Computed values

LaPtAlO6 (P312)
functional: r2SCAN
cell volume per atom: 12.9 Å^3/atom

BaPd2Sb2 (I4/mmm), +3.6% uniaxial strain along [100]
functional: PBEsol
cell volume per atom: 24.5 Å^3/atom

MnCo2Al (P4/mmm)
functional: r2SCAN
cell volume per atom: 11.4 Å^3/atom

α-UCdO4, +3% biaxial strain in the (0001) plane
functional: PBEsol
cell volume per atom: 12.6 Å^3/atom
experimental value: unstrained UCdO4 (Cmmm): volume 14.09 Å³/atom (diffraction)

HfPd2In (P4/mmm)
functional: LDA
cell volume per atom: 17.2 Å^3/atom

wurtzite ZnTe (P6_3mc), -2% uniaxial strain along [11-20]
functional: PBEsol
cell volume per atom: 27.5 Å^3/atom
experimental value: unstrained ZnTe (P63mc): volume 27.59 Å³/atom (diffraction)

CHN (I4mm), at 4 GPa
functional: optB88-vdW
cell volume per atom: 10.1 Å^3/atom

FeTi2Ga2 (P4/mbm), +1.5% biaxial strain in the (001) plane
functional: PBEsol
cell volume per atom: 14.8 Å^3/atom

LiTiSe2 (R-3m)
functional: PET-OMat-S (machine-learned potential)
cell volume per atom: 18.9 Å^3/atom

Pt3Pd2Cu (P-3m1)
functional: revTPSS
cell volume per atom: 14.3 Å^3/atom

GaAl2P3 (Cc), +1% uniaxial strain along [100]
functional: LDA
cell volume per atom: 20.2 Å^3/atom

Sc4SiPS2 (F222)
functional: PET-OMat-S (machine-learned potential)
cell volume per atom: 18.7 Å^3/atom

WPtNi2Al4 (R3m)
functional: PET-OMAD-S (machine-learned potential)
cell volume per atom: 13.2 Å^3/atom

Ge-III
functional: Tersoff (force field)
cell volume per atom: 21.8 Å^3/atom
experimental value: volume 20.45 Å³/atom (diffraction)

Co2NbGe2 (P4/mbm)
functional: PBEsol
cell volume per atom: 12.9 Å^3/atom

Cu2ZnSnS4 (C2)
functional: r2SCAN
cell volume per atom: 19.8 Å^3/atom
experimental value: Cu2ZnSnS4 (I-4): volume 20.02 Å³/atom (293 K, diffraction)

Mg4CdHgSe6 (P1)
functional: PBEsol
cell volume per atom: 26.9 Å^3/atom

Ti4CrN4 (I4/m)
functional: PBEsol
cell volume per atom: 9.8 Å^3/atom

Mo5Al2C2N (R-3m)
functional: PET-OMAD-S (machine-learned potential)
cell volume per atom: 12.3 Å^3/atom

MgNbCo2 (Fm-3m)
functional: LDA
remark: doubtful
cell volume per atom: 12.8 Å^3/atom

Ba4AsS3 (Pm-3m)
functional: r2SCAN
cell volume per atom: 34.1 Å^3/atom

rhombohedral Ba2BiTaO6, at 12 GPa
functional: PBEsol
cell volume per atom: 14.4 Å^3/atom

B2SbAs (Cm), +2% uniaxial strain along [100]
functional: HSE06
cell volume per atom: 15.9 Å^3/atom

ScTaMoIr (F-43m)
functional: MS-B86bl
cell volume per atom: 16.5 Å^3/atom